DFT results

CaMn2NbO6 (P1)
functional: DFT (PBEsol)
m_h* (harmonic average over directions): 1.902 m0
Hill-averaged shear modulus G_H: 52.69 GPa
Hill Young's modulus E_H: 139.3 GPa
max. atomic spin moment m_s: 3.929 μ_B
Voigt-Reuss-Hill Poisson ratio ν_VRH: 0.322
longitudinal sound velocity v_l (polycrystalline): 6.405 km s⁻¹

ordered SnSe₀.₇₅Te₀.₂₅, isolated sheet
functional: DFT (PBEsol)
E_f: -0.30 eV atom⁻¹

wurtzite mercury(II) telluride
functional: PET-MAD-S 1.6 (machine-learned potential)
average volume per atom: 35.6 Å³/atom
measured: HgTe (F-43m): volume 33.50 Å³/atom (diffraction)

In₂BiS (P4/mmm, #123)
functional: HSE06 hybrid DFT
average volume per atom: 26.6 Å³/atom

SnHg5S3TeSe2 (Cm)
functional: PET-OMat-S (machine-learned potential)
remark: without LO-TO splitting
highest Γ-point phonon frequency: 310 cm^-1

Co₃Fe₅ (Pmm2, #25)
functional: DFT (PBEsol)
remark: doubtful: it relaxed to a cell whose proportions differ from the given one's by over 8%
average volume per atom: 10.1 Å³/atom

stannite-type CZSiS
functional: r2SCAN meta-GGA
calculated electronic band gap: 1.68 eV
measured: Cu2ZnSiS4 (α, orthorhombic): band gap 3.04 eV

ordered CsCd₀.₅Zn₀.₅F₃ (P4/mmm, #123), P4/mmm-type order, 67% pairs of dissimilar atoms
functional: DFT (PBEsol)
average volume per atom: 16.3 Å³/atom